Computed values

formula, space group, functional, remark, volume [Å³/atom], lab value
zircon-type LuVO4, I41/amd, rev-vdW-DF2, -, 12.9, "volume 12.80 Å³/atom (298 K, diffraction)"
Zr5Ge3, P63/mcm, B3LYP, -, 20.3, -
K2Mn(SO4)2·2H2O, P-1, HSE06+D3, D3 may have made this false, 11.6, volume 11.94 Å³/atom (diffraction)
KSb5S8, Pc, optB88-vdW, -, 26.4, -
uraninite (UO2), -, BLYP, -, 13.9, volume 13.63 Å³/atom (diffraction)
rocksalt PbSe, -, vdW-DF2, -, 32.9, "volume 28.67 Å³/atom (298 K, diffraction)"
Sr(NO3)2, Pa-3, DFT-r2SCAN, -, 13.0, volume 13.09 Å³/atom (diffraction)
DyVO4, I41/amd, HSEsol, -, 12.9, volume 13.34 Å³/atom (diffraction)
inverse spinel NiFe2O4, Imma, vdW-DF2, -, 11.0, -
Na3VB6O13, P212121, DFT-r2SCAN, -, 10.6, "volume 10.77 Å³/atom (273 K, diffraction)"
PtS, P42/mmc, B3LYP, -, 19.6, volume 18.36 Å³/atom (diffraction)
TlTaS3, Pnma, revPBE, it relaxed far from the starting structure, 31.6, volume 22.97 Å³/atom (diffraction)
cubic CoSe2, Pa-3, DFT-r2SCAN, -, 17.0, volume 16.76 Å³/atom (diffraction)
KSb, P21/c, DFT-HSE06, -, 38.8, volume 37.95 Å³/atom (diffraction)
alamosite (PbSiO3), -, HSEsol, -, 14.7, volume 14.93 Å³/atom (diffraction)
spinel ZnCr2Se4, -, optB86b-vdW, -, 20.8, -
CsNO3, P31, DFT-PBE, -, 19.1, volume 17.70 Å³/atom (diffraction)
CeRu2Si2, I4/mmm, r2SCAN+rVV10, -, 17.0, volume 17.15 Å³/atom (diffraction)
CaV2O6, C2/m, MS2, -, 14.6, -
Rb3Ti3O(PO4)3(P2O7), Pca21, PBE+D3, -, 14.0, -
B2 ScRu, -, revPBE+D3, -, 15.7, volume 16.43 Å³/atom (diffraction)
skutterudite IrAs3, -, DFT-HSE06, -, 19.0, volume 18.97 Å³/atom (diffraction)
CuSe3Br, Pmna, r2SCANh, -, 26.2, volume 24.80 Å³/atom (diffraction)
half-Heusler NbFeSb, -, vdW-DF3-opt2, -, 17.3, -